Cs2MnF5 [P4/mmm] (under biaxial strain of +1.5% in the (001) plane, other dimensions fixed) was studied in PBEsol+DMFT (remark: not the ground state; doubtful: the differences between the cells may be largely numerical noise or rounding), where its calculated E_gap equals 2.4 eV. Ir3Pt2Al5 [P4/mmm] (under biaxial strain of -2% in the (001) plane) was studied in PBEsol, where its calculated E_gap equals 0.0 eV. columbium (Nb) [Im-3m] ([110]–[001] shear strain: +5.4%) was studied in HSE06, where its calculated E_gap equals 0.0 eV. In the lab, unstrained Nb (Im-3m) shows a band gap of 0 eV (a metal, no gap). PbHfSiO5 [C2/c] (under biaxial strain of +1.5% in the (100) plane) was studied in HSE06, where its calculated E_gap equals 4.7 eV. Within DSH, digallium pentatelluride (Ga2Te5) [I4/m] ([100] axis strained by +3%, remaining dimensions unchanged) is found to have a calculated E_gap of 1.7 eV. In experiments on Ga2Te5 (I4/m), the smallest direct gap is 1.36 eV (film, optical absorption corrected for scattering). Sr2CaPBi [P4/mmm] was studied in HSE06, where its calculated E_gap equals 0.3 eV. Within r2SCAN-L, C10H6O6 [C2/c] (under 1.5 GPa pressure) is found to have a calculated E_gap of 2.3 eV. InCu3Se2 [C2/m] was studied in r²SCAN, where its calculated E_gap equals 0.3 eV. Within LDA, Na2SiSe3 [Cmc21] is found to have a calculated E_gap of 2.0 eV. Within r²SCAN, ordered Al0.5Ga0.5 [Cmcm] is found to have a calculated E_gap of 0.0 eV. Within HSE12, PdRh3Ni4As2P2 [P1] is found to have a calculated E_gap of 0.0 eV. monoclinic aluminum orthoniobate was studied in r²SCAN, where its calculated E_gap equals 4.0 eV. Within HSE06, bismuth orthoarsenate (BiAsO4) [I41/amd] (lattice fixed to that of BiTaO4) is found to have a calculated E_gap of 4.4 eV. AgCuInGaSe4 [I-4] (+1% biaxial strain in the (100) plane) was studied in SOGGA, where its calculated E_gap equals 0.0 eV. Within HSE06+D3, C2H10N2OSe3W [P21/c] (on the lattice of C2H10N2OS3W) is found to have a calculated E_gap of 2.7 eV. Within LDA, ordered Ca0.5Ba0.5InCl3 [R3] (lattice fixed to that of CaIn2PbCl6) is found to have a calculated E_gap of 3.5 eV.